1. trigonal Hf1 Se6 Ti1 Zr1 in P3m1: DFT-r2SCAN calculated energy gap 0.00 eV
2. cubic Al1 Ba2 O6 Ta1 in Fm-3m: HSE06@PBE calculated energy gap 5.46 eV
3. tetragonal Hf1 O4 Sn1 in P-42_1m: HSE06@PBE calculated energy gap 4.07 eV
4. hexagonal Fe1 Ge1 Ta1 in P-62m, no spin: DFT (LDA) calculated energy gap 0.00 eV
5. Hf3TiN4 in Pmm2, -0.75% uniaxial strain along [001]: DFT-PBE calculated energy gap 0.00 eV
6. alpha-MoB2 in P6/mmm, -1% biaxial strain in the (0001) plane: BLYP calculated energy gap 0.00 eV; vs experiment: unstrained MoB2 (hexagonal, P6/mmm): band gap 0 eV (metallic, no gap)
7. 3C-SiC in F-43m, -0.5% biaxial strain in the (001) plane: GW (G0W0 from PBE) calculated energy gap 2.18 eV; vs experiment: unstrained SiC (3C, F-43m): band gap 2.3 eV (indirect)
8. wurtzite SnC in P6_3mc, +1.5% biaxial strain in the (0001) plane, other dimensions held: PW91 calculated energy gap 0.64 eV
9. monoclinic ordered Mg0.25Zn0.75O in Cc, -3% biaxial strain in the (001) plane, other dimensions held: GLLB-SC calculated energy gap 3.37 eV; vs experiment: Mg0.25Zn0.75O (alloy, wurtzite, P63mc): band gap 3.8 eV (film, 300 K, optical absorption)
10. orthorhombic Hg1 S2 Se2 Zn3 in Pmm2: DFT-r2SCAN calculated energy gap 1.00 eV
11. tetragonal ZrO2: HSE06@PBE calculated energy gap 6.11 eV; vs experiment: band gap 5.8 eV (tetragonal)
12. CdZnSSe in P3m1, on the lattice of HgZnSSe: DFT-HSE06 calculated energy gap 1.61 eV; vs experiment: Cd0.5Zn0.5S0.5Se0.5 (wurtzite, P63mc): band gap 2.45 eV (film, 300 K, optical transmission)
13. hexagonal Nb1 Se8 W3 in P-6m2: GFN1-xTB (tight binding) calculated energy gap 0.00 eV
14. rhombohedral Cr2 Mn4 V1 W1 in R-3m, +2.25% biaxial strain in the (0001) plane: DFT-r2SCAN calculated energy gap 0.00 eV
15. rhombohedral Ag2 I3 in R-3c, at 4 GPa: GFN1-xTB (tight binding) calculated energy gap 0.00 eV
16. B3 AgBr, +0.5% biaxial strain in the (001) plane: DFT-PBE calculated energy gap 1.12 eV; vs experiment: unstrained AgBr (NaCl structure, Fm-3m): band gap 2.6 eV (298 K)
17. orthorhombic ordered Mg0.5Zn0.5F2 in Cmmm: HSE06@PBE calculated energy gap 7.31 eV
18. M'-type YTaO4, -0.5% biaxial strain in the (100) plane: TPSS calculated energy gap 4.13 eV; vs experiment: YTaO4 (P2/c): optical gap 5.1 eV (at an unstated temperature, from absorption and luminescence, on a powder)
19. paraelectric LiTaO3: HSE03 calculated energy gap 4.53 eV; vs experiment: LiTaO3 (R3c): band gap 4.8 eV
20. YInAl2O6 in P-3m1, on the lattice of ScInAl2O6: GW (G0W0 from PBE) calculated energy gap 5.02 eV
21. orthorhombic ordered PtIn1.5Al0.5 in Cmmm, -4.5% biaxial strain in the (001) plane: DFT-PBEsol calculated energy gap 0.00 eV
22. Ta2VC3 in C2/c, +2.25% shear strain between [100] and [010]: rSCAN calculated energy gap 0.00 eV
23. tetragonal As1 O8 P1 Sc2 in I-4m2: DFT-PBE calculated energy gap 3.87 eV
24. tetragonal Au2 Ge2 Th1 in P4/nmm, on the lattice of ThPt2Ge2: DFT-PBEsol calculated energy gap 0.00 eV
25. SnO in Cmc21, at 4 GPa: HSE06@PBE calculated energy gap 1.67 eV; vs experiment: SnO (P4/nmm) at ambient pressure: band gap 0.7 eV (indirect, approximate)
26. rhombohedral ordered AlTe0.5Se0.5 in R3m, +2.25% shear strain between [11-20] and [0001]: DFT-HSE06 calculated energy gap 1.59 eV
27. trigonal ordered Cd0.5Zn0.5S in P3m1, on the lattice of CdZnSe2: DFT-PBE calculated energy gap 0.93 eV
28. PdWS3Se in P3m1, at 1.5 GPa: DFT (LDA) calculated energy gap 0.00 eV
29. LaLuO3 in P21/m, +2.4% biaxial strain in the (100) plane: HSE06@PBE calculated energy gap 5.74 eV; vs experiment: LaLuO3 (Pnma): optical gap 5.6 eV (at an unstated temperature, on a single crystal)
30. trigonal Au3 Bi1 Cu3 Sn5 in P3m1, +2.4% biaxial strain in the (0001) plane, other dimensions held: DFT-r2SCAN calculated energy gap 0.00 eV
31. tetragonal Cd1 O2 S1 Ti1 in P4/mmm: DFT-r2SCAN calculated energy gap 0.00 eV
32. trigonal Mo1 S3 Se1 W1 in P3m1, +3% biaxial strain in the (0001) plane, other dimensions held: HSEsol calculated energy gap 1.01 eV